First-principles data

| Compound | Symmetry | Case | Method | Result | experiment |
|---|---|---|---|---|---|
| orthorhombic CoNiGeSi | Pmn21 | - | SevenNet-l3i5 (machine-learned potential) | bulk modulus B_0 166 GPa | - |
| orthorhombic PbAl2S4 | Cccm | (001) in-plane biaxial strain of +2% | HSE06@PBE | computed band-gap energy 3.47 eV | - |
| orthorhombic Na6SbPTe8 | Amm2 | - | PET-OMat-S (machine-learned potential) | lowest optical phonon frequency at Γ (imaginary shown as negative) 14.45 cm^-1 | - |
| trigonal Cs2PtC2 | P-3m1 | - | DFT (PBE) | cell volume per atom 29.9 Å3/atom | volume = 28.71 Å³/atom (diffraction) |